DFT results

* In2CO (No. 187): DFT-LDA volume per atom 15 Å³/atom
* NiAu intermetallic (No. 12): CHGNet 0.3.0 (machine-learned potential) volume per atom 14 Å³/atom
* ilmenite-type CoTiO3: CHGNet 0.3.0 (machine-learned potential) volume per atom 11 Å³/atom [experimental value: volume 10.27 Å³/atom (diffraction)]
* 1T-TiSe2: DFT-LDA volume per atom 20 Å³/atom [experimental value: volume 21.60 Å³/atom (diffraction)]
* MgGeP2 (No. 122): PBEsol+D3(BJ) volume per atom 21 Å³/atom
* Al2CS (No. 160): DFT (PBE) volume per atom 16 Å³/atom
* SnGeSi4O12 (No. 5): DFT (PBE) volume per atom 14 Å³/atom
* ordered MgGe0.5Sn0.5N2 (No. 7): MACE-MPA-0 (machine-learned potential) volume per atom 13 Å³/atom
* titanium niobium silicide (TiNbSi4) (No. 22): PET-OMAD-S (machine-learned potential) volume per atom 14 Å³/atom
* ordered ZnS0.6Se0.4 (No. 160): PET-MAD-S 1.6 (machine-learned potential) volume per atom 21 Å³/atom
* indium telluride (InTe) (No. 194): DFT-LDA volume per atom 34 Å³/atom [experimental value: InTe (Fm-3m): volume 29.22 Å³/atom (diffraction)]
* ordered Mg0.25Cd0.25Zn0.5Se (No. 156): PET-MAD-S 1.6 (machine-learned potential) volume per atom 25 Å³/atom
* fcc Pb: EAM (force field) volume per atom 30 Å³/atom [experimental value: volume 30.33 Å³/atom (diffraction)]
* MgZn3O4 (Amm2): PET-OMAD-S (machine-learned potential) volume per atom 12 Å³/atom
* ordered HgS0.2Se0.8 (No. 160): DFT (PBEsol) volume per atom 28 Å³/atom
* copper selenide (CuSe) (No. 59): PBE+D3(BJ) volume per atom 17 Å³/atom [experimental value: CuSe (P63/mmc): volume 19.31 Å³/atom (diffraction)]
* barium lanthanum iron oxide (BaLaFe2O6) (No. 225): DFT (PBEsol) volume per atom 11 Å³/atom
* ordered InSb0.75P0.25 (No. 215): DFT (PBE) volume per atom 34 Å³/atom
* monoclinic Ag2CO3: DFT (PBEsol) volume per atom 12 Å³/atom [experimental value: volume 12.57 Å³/atom (diffraction)]
* ScSbSeTe2 (No. 8): PET-OMAD-S+D3(BJ) (machine-learned potential) volume per atom 25 Å³/atom
* MnFe2Ni intermetallic (No. 123): PET-OMat-S (machine-learned potential) volume per atom 11 Å³/atom
* ordered YScAl0.5In1.5N4 (No. 3): r2SCAN meta-GGA volume per atom 12 Å³/atom
* ordered Sn0.6Ge0.4 (No. 8): SCAN volume per atom 30 Å³/atom
* La2AuCuAl6 (P4mm): DFT (PBEsol) volume per atom 20 Å³/atom
* ordered Hf0.5Zr0.5Se2 (No. 12): PET-OMat-S+D3(BJ) (machine-learned potential) volume per atom 24 Å³/atom
* ordered WSi1.5Ge0.5 (No. 38): DFT (PBEsol) volume per atom 14 Å³/atom
* Cs3Ba intermetallic (No. 225): PET-OMat-S (machine-learned potential) volume per atom 98 Å³/atom
* ordered Ga0.5Al0.5Sb (No. 8): DFT-LDA volume per atom 28 Å³/atom
* rock-salt LuBi: DFT (PBEsol) volume per atom 29 Å³/atom
* Ba2ZrSnO6 (P4/mmm): MACE-MPA-0 (machine-learned potential) volume per atom 15 Å³/atom
* B2 MgLi: PET-OMat-S (machine-learned potential) volume per atom 20 Å³/atom
* ilmenite CdSnO3: DFT-LDA volume per atom 13 Å³/atom